First-principles data

When V5Ni in Cmmm is calculated with r2SCAN, the average volume per atom is 12.8 Å^3/atom.
We ran r2SCAN on RbBiHgF6 in P312, no. 149 and found that its average volume per atom is 21.1 Å^3/atom.
We ran r2SCAN+rVV10 on Rb2SnBr5Cl in I4mm, no. 107 and found that its average volume per atom is 32.2 Å^3/atom.
When MgZrIrPt in F-43m, no. 216 is calculated with r2SCAN, the average volume per atom is 16.8 Å^3/atom.
When MnTaTe4 in P2/m is calculated with r2SCAN+rVV10, the average volume per atom is 27.9 Å^3/atom.
When CoSc2RhTe2 in Pm is calculated with r2SCAN, the average volume per atom is 19.4 Å^3/atom.
We ran r2SCAN+rVV10 on Ba2CePaP4 in P2/m, no. 10 and found that its average volume per atom is 28.6 Å^3/atom.
When Pd15CuZn4 in P4/mmm is calculated with r2SCAN, the average volume per atom is 14.4 Å^3/atom.
We ran r2SCAN on GaAl2 in Fddd, no. 70 and found that its average volume per atom is 16.5 Å^3/atom.
We ran r2SCAN+U on NaCu2AcF8 in I422 and found that its average volume per atom is 13.9 Å^3/atom.
We ran r2SCAN+rVV10 on Cs3HgBr5 in Pnma, no. 62 and found that its average volume per atom is 39.6 Å^3/atom. Experimentally, it has a volume of 40.47 Å³/atom (diffraction).
When ScTe (scandium monotelluride) in Fm-3m, no. 225 is calculated with r2SCAN+rVV10, the average volume per atom is 25.1 Å^3/atom. In experiments on ScTe (P63/mmc), the volume is 24.71 Å³/atom (293 K, diffraction).